Simulation summary

At the r2SCAN+D3(BJ) level, CeHI2 [P6_3/mmc, no. 194] shows a DOS within ~0.2 eV of E_F of 2.893 states/eV per atom, a spin polarization P close to the Fermi level of 100 % and a largest single-site spin moment (m_max) of 0.929 Bohr magnetons.
In experiments on ZnS (P63mc), the shear modulus is 33.3 GPa (single crystal), the Young's modulus is 87.3 GPa (single crystal), the C11 is 124 GPa (wurtzite (2H), single crystal, 298 K), the C12 is 66.3 GPa, the C13 is 50.9 GPa and the C33 is 138 GPa (single crystal, ultrasonic). At the PET-OMat-S (machine-learned potential) level, hexagonal ZnS shows a G_H of 34.83 GPa, an isotropic Young's modulus in the Voigt–Reuss–Hill (VRH) scheme of 90.18 GPa, a stiffness matrix element C11 of 122.9 GPa, a stiffness matrix element C12 of 54.38 GPa, a stiffness matrix element C13 of 41.34 GPa and a stiffness matrix element C33 of 138.3 GPa.
According to HSE06, Ti4Ge2SnPb [P2/m, no. 10] has a lowest zone-center optical phonon frequency (negative if imaginary) of 60.79 cm⁻¹.
At the DSH level, C9H5N [P-1] (at 1.5 GPa) (remark: doubtful: the k-mesh, or the interpolation on it, may be too coarse) shows a calculated smallest direct gap of 4.708 eV.
At the PBEsol+DMFT level, Zr3Pd4In2 [P-3m1, no. 164] shows a calculated energy gap of 0.00 eV.
According to GGA-PBEsol, NaHg2AlS4 [I-42m, no. 121] has a calculated smallest direct gap of 1.055 eV.
At the GGA-PBEsol level, Fe4Ga5Si3 [C2] shows a ΔE_f of -0.11 eV atom⁻¹.
At the GGA-PBEsol level, CaZn2Ga [R-3m] (on the lattice of CaCu2Ga) shows a B_0 of 68 GPa.
At the LDA+U level, K2H4CoS2O10 [P-1, no. 2] shows a magnetic moment of 0.16 Bohr magnetons per atom.
At the PET-OMAD-S (machine-learned potential) level, Cd6SnS3Se4 [Cm, no. 8] (-1% biaxial strain in the (001) plane) shows a cell volume per atom of 21.5 Å3/atom.
According to GGA-PBEsol, Bi2SbSe4 [Imma] has a lowest zone-center optical phonon frequency (negative if imaginary) of -31.77 cm⁻¹.
At the PBEsol+DMFT level, Zn2Fe3Ge [R-3m] (on the lattice of Mg2Fe3Ge) shows a maximum dynamically screened moment of a d shell in the paramagnetic state of 1.753 Bohr magnetons and an instantaneous d-shell moment (maximum over sites) of 2.283 Bohr magnetons.
In the lab, SrO2 (I4/mmm) at ambient pressure shows a volume of 13.76 Å³/atom (diffraction). According to PBEsol+D3, SrO2 [Pnma, no. 62] (at 10 GPa) has a cell volume per atom of 12.4 Å3/atom.
At the MS0 level, CaZnO2 [Pmmn, no. 59] shows a hole eff. mass (directional harmonic avg.) of 0.888 m_e.
When Pb2SiS4 (P21/c) is measured, the volume is 24.43 Å³/atom (diffraction). According to MS-B86bl, Pb2SiS4 [P21/m] has a cell volume per atom of 26.6 Å3/atom.
According to LAK, Zr2W3Cr [R-3m, no. 166] has a DOS within ~0.2 eV of E_F of 0.433 states/eV per atom.
According to PET-MAD-S 1.6 (machine-learned potential), MgGeF6 [P-31c] has a ΔE_f of -3.14 eV atom⁻¹.
According to HSE06+D3, Mo3S4Se2 [Cm] (+1.5% biaxial strain in the (001) plane) has a calculated smallest direct gap of 1.933 eV, a ΔE vs. the undeformed cell of 3.191 meV/atom and an average in-plane stress (σ_xx + σ_yy)/2 (tensile > 0) of 1.695 GPa.
According to r2SCAN+rVV10, W2MoSe6 [P-6m2, no. 187] has a calculated energy gap of 1.12 eV.
At the DD-r2SCANH level, SiCl4 [I-43m, no. 217] (at 1 GPa) shows a calculated energy gap of 9.59 eV.
At the GGA-PBEsol level, B2 RhGa [Pm-3m] shows a stiffness matrix element C44 of 77.12 GPa, a Voigt-Reuss-Hill Poisson ratio ν_VRH of 0.366, a polycrystalline P-wave velocity of 5.281 km s⁻¹, a transverse wave speed c_T in a polycrystalline solid of 2.429 km s⁻¹ and a Debye temperature Θ_D from the average sound velocity of 341.7 K.
Measurements on BaGe2 (I41/amd) find a volume of 27.93 Å³/atom (diffraction). According to r²SCAN, BaGe2 [P6/mmm, no. 191] has a cell volume per atom of 28.3 Å3/atom.
At the HSE06 level, CsK2AsO4 [I-42m, no. 121] (-0.5% uniaxial strain along [110]) shows a calculated smallest direct gap of 5.214 eV, a hole eff. mass (directional harmonic avg.) of 3.799 m_e, a ΔE vs. the undeformed cell of 0.023 meV/atom and a uniaxial stress (+ tensile, − compressive) of -0.074 GPa.
According to EAM (force field), Fe3Co4Ni5 [Pmm2, no. 25] (+1.5% biaxial strain in the (001) plane, other dimensions held) has a ΔE vs. the undeformed cell of 5.085 meV/atom and an average in-plane stress (σ_xx + σ_yy)/2 (tensile > 0) of 4.654 GPa.